[MS-B86bl] Fe2As2TeSe (space group P-1): computed smallest valence-to-conduction band gap at the same k-point = 0.926 eV
[r²SCAN] NbCsO₃ (space group P4mm): average volume per atom = 18.1 Å³/atom; vs experiment: NbCsO3 (P21/c): volume = 18.67 Å³/atom (diffraction)
[PET-OMat-S (machine-learned potential)] Y₂La₄Si₃Se₃ (space group C2/m) (remark: without LO-TO splitting): highest Γ-point phonon frequency = 271 cm⁻¹
[GGA-PBEsol] Sn₂InCo₉ (space group P4/mmm): average volume per atom = 12.5 Å³/atom
[r2SCAN+D3(BJ)] Zr₃HfSTe₇ (space group P3m1), at a pressure of 1.5 GPa: relative volume change = -4.798 %
[GGA-PBEsol] PtNp (space group Cmcm), +3% (001) biaxial strain: average volume per atom = 21.6 Å³/atom
[r²SCAN] η-AuSn4 (space group Ccce), -1% biaxial strain in the (001) plane: lattice parameter along the a axis = 6.428 angstrom, cell length b = 11.92 angstrom, c-axis length = 6.587 angstrom, mass density = 8.843 g/cm³, avg. NN distance rNN = 2.883 angstrom, shortest Sn–neighbor distance in the first coordination shell = 2.883 angstrom; vs experiment: AuSn4 (Ccce): a = 6.516 Å (298 K, Bond X-ray diffractometry, on the paper's own axes); unstrained AuSn4 (Aea2): density = 8.931 g/cm³ (297.8 K, specific gravity of alloy at this composition)
[MS2] Nb₂Ca₃O₈ (space group R3̄m): computed E_gap = 4.47 eV
[r2SCAN+rVV10] VMo₃S₈ (space group Imm2): average volume per atom = 17.8 Å³/atom
[HSE] Ga₂Ca (space group P6/mmm) (remark: doubtful: it relaxed to a cell whose proportions differ from the given one's by over 8%): computed E_gap = 0.00 eV
[rev-vdW-DF2] NbHf₃O₈ (space group P4̄m2), -1.5% (001) biaxial strain (remark: doubtful: the average over energy may be far from the value at the Fermi level itself, and can even change the other way): density of states within about 0.4 eV of the Fermi energy = 0.320 states/eV per atom
[GAM] Ba2OTe (space group P4/nmm), -3% biaxial strain in the (001) plane, other dimensions held: conduction-band effective mass = 0.39 mₑ